Computed values

With DFT (PBEsol), we obtain for ordered Hg$_{0.5}$Zn$_{0.5}$Se [P3m1] (-1.6% biaxial strain in the (10-10) plane) an atomic volume of 25.2 Å³ per atom.
Calculations on antifluorite dimagnesium plumbide with PW91 yield an atomic volume of 27.7 Å³ per atom. Experiment gives Mg2Pb (Fm-3m) a volume of 26.38 Å³/atom (293 K, diffraction).
With MACE-MPA-0 (machine-learned potential), we obtain for ordered Ge$_{0.5}$Si$_{1.5}$C$_3$ [Cm] (-1% biaxial strain in the (001) plane) (remark: doubtful: it relaxed to a cell whose proportions differ from the given one's by over 8%) an atomic volume of 10.2 Å³ per atom.
Calculations on RbSn$_2$As$_3$O$_{12}$ [R$\bar{3}$] with DFT (PBEsol) yield an atomic volume of 14.8 Å³ per atom.
Calculations on Sr$_2$LaNbO$_6$ [P4/mmm] with DFT (PBE) yield an atomic volume of 16.5 Å³ per atom.
Calculations on Ag4I3Cl [Pm-3m] with PET-MAD-S 1.6+D3(BJ) (machine-learned potential) yield an atomic volume of 26.7 Å³ per atom.
Calculations on ZrTi$_5$N$_6$ [C2/m] (+1.2% uniaxial strain along [100]) with PET-OMat-S (machine-learned potential) yield an atomic volume of 10.1 Å³ per atom.
Calculations on SnCSi$_2$O$_8$ [Imm2] with DFT (PBEsol) yield an atomic volume of 9.9 Å³ per atom.
With DFT (PBE), we obtain for HfSi$_7$C$_8$ [Pm] an atomic volume of 11.2 Å³ per atom.
Calculations on ordered PbS$_{0.2}$Se$_{0.4}$Te$_{0.4}$ [R3m] with PET-OMat-S (machine-learned potential) yield an atomic volume of 31.5 Å³ per atom.
With rev-vdW-DF2, we obtain for germanous oxide [Cmc2$_1$] (at 4 GPa) an atomic volume of 13.5 Å³ per atom.
With DFT (PBEsol), we obtain for CuPt-ordered InGaSb2 [R3m] (-2% biaxial strain in the (0001) plane) an atomic volume of 30.7 Å³ per atom.
With DFT (PBEsol), we obtain for Fe<sub>2</sub>BiTiO<sub>6</sub> [R3, rhombohedral] (remark: not the ground state) an atomic volume of 11.5 Å³ per atom.
Calculations on ordered In$_{0.6}$Al$_{0.4}$As [Imm2] with DFT (PBEsol) yield an atomic volume of 25.9 Å³ per atom.
With GFN1-xTB (tight binding), we obtain for HfSi4C5 [I-4] an atomic volume of 12.1 Å³ per atom.
Calculations on ordered Ga$_{0.2}$Al$_{0.8}$As [Imm2] (+1% uniaxial strain along [001]) with PBE+D3(BJ) yield an atomic volume of 23.0 Å³ per atom.